[LDA] Na2HCl, thin (11-20)-oriented layer, thickness ≈ 7 Å, indexed as {110} in the underlying cubic cell, F substituted for the outermost Cl: valence band maximum below the vacuum level = 4.2 eV
[HSE03] GaInAsBi [P3m1], (11-20) surface, 4.3 Å film: valence band maximum below the vacuum level = 5.2 eV
[PBEsol] rutile HfO2 [P42/mnm], (100) surface, 12.0 Å film: valence band maximum below the vacuum level = 7.7 eV
[r²SCAN+rVV10] trigonal Mg4H2O5 [P-3m1], freestanding sheet, 2L: valence band maximum below the vacuum level = 3.9 eV
[HSEsol] CrBr3, sheet: valence band maximum below the vacuum level = 7.5 eV
[PBE] orthorhombic ZnGeN2 [Pna21], (100) surface, 10.9 Å film: valence band maximum below the vacuum level = 5.3 eV
[PBE+rVV10L] rhombohedral Bi2Se3, freestanding sheet, 1-layer-thick film: valence band maximum below the vacuum level = 5.9 eV
[PBEsol] Mg2ZnO3 [P-3m1], (10-10) surface, 10.4 Å film: valence band maximum below the vacuum level = 4.0 eV
[revTPSS] chalcopyrite CuBS2(1 1 0) surface, thickness t = 5.3 Å: valence band maximum below the vacuum level = 5.6 eV
[PBE+D3(BJ)] rutile GeO2(1 0 0) surface [P42/mnm], thickness t = 6.7 Å: valence band maximum below the vacuum level = 8.2 eV
[PBEsol] zincblende InP(1 1 0) surface, thickness t = 12.5 Å: valence band maximum below the vacuum level = 5.2 eV; vs measured: ionisation energy = 5.69 eV ((110) face, photothreshold)
[PBEsol] tetragonal ordered Mg0.6Zn0.4O(1 1 0) surface [I4/mmm], thickness t = 6.4 Å: valence band maximum below the vacuum level = 4.7 eV
[PBEsol] orthorhombic SnSi2Ge3(0 1 0) surface [Imm2], slab thickness 12.1 Å, H-passivated: valence band maximum below the vacuum level = 4.2 eV
[HSE06@PBE] monoclinic ordered Ge0.5Sn0.5O2(0 0 1) surface [P21/c], thickness t = 7.7 Å: valence band maximum below the vacuum level = 8.6 eV
[PBE] monoclinic RbGeCl3(1 0 0) surface [P21/m], thickness t = 21.9 Å: valence band maximum below the vacuum level = 5.8 eV
[PBEsol+D3] monoclinic ordered Cd0.5Hg0.5Br2 [C2/m], freestanding sheet, 2L: valence band maximum below the vacuum level = 7.0 eV
[HSE06@PBE] rhombohedral ordered Ba0.5Ca0.5F2(11-20) surface [R-3m], thickness t = 4.2 Å: valence band maximum below the vacuum level = 8.6 eV
[PBEsol] orthorhombic Mg5ZnO6(0 1 0) surface [Cmmm], thickness t = 12.7 Å: valence band maximum below the vacuum level = 4.4 eV
[LDA] 4H-SiC(10-10) surface, slab thickness 8.0 Å, H-passivated: valence band maximum below the vacuum level = 5.2 eV
[optB88-vdW] PbSe, sheet: valence band maximum below the vacuum level = 4.6 eV
[r2SCAN] monoclinic SnGe2O6(0 0 1) surface [C2/c], thickness t = 5.3 Å: valence band maximum below the vacuum level = 7.3 eV
[r2SCAN] tetragonal BaLi2GeS4(1 0 0) surface [I-42m], thickness t = 6.7 Å: valence band maximum below the vacuum level = 6.4 eV
[optB88-vdW] P-Cu2WS4, freestanding sheet, 1-layer-thick film: valence band maximum below the vacuum level = 5.9 eV
[LDA] Cs2Se [Pnma], (001) surface, 21.4 Å film: valence band maximum below the vacuum level = 3.1 eV
[HSE06@PBE] trigonal ordered CdSe0.5Te0.5(11-20) surface [P3m1], thickness t = 9.1 Å: valence band maximum below the vacuum level = 6.1 eV
[PBE] Hf3Se5S, freestanding sheet: valence band maximum below the vacuum level = 5.7 eV
[vdW-DF-cx] tetragonal In4AlP2As3(1 0 0) surface [I-4m2], thickness t = 4.2 Å: valence band maximum below the vacuum level = 5.2 eV
[PBE+D3(BJ)] trigonal ZrSSe [P3m1], freestanding sheet, 2L: valence band maximum below the vacuum level = 5.8 eV
[LDA] B1 KCl(0 0 1) surface, thickness t = 6.2 Å: valence band maximum below the vacuum level = 6.4 eV; vs measured: KCl (Fm-3m): ionisation energy = 8.6 eV (slow-electron absorption)
[PBEsol+D3] trigonal MgCdZnTe3(11-20) surface [P3m1], thickness t = 6.8 Å: valence band maximum below the vacuum level = 5.4 eV
[r2SCAN] rutile TiO2(1 0 0) surface [P42/mnm], thickness t = 4.6 Å: valence band maximum below the vacuum level = 8.4 eV; vs measured: TiO2 (P42/mnm): ionisation energy = 7.36 eV (single crystal, (001) face, photoelectron spectroscopy)
[MS2] trigonal CaCd2As2(11-20) surface [P-3m1], thickness t = 6.7 Å: valence band maximum below the vacuum level = 4.5 eV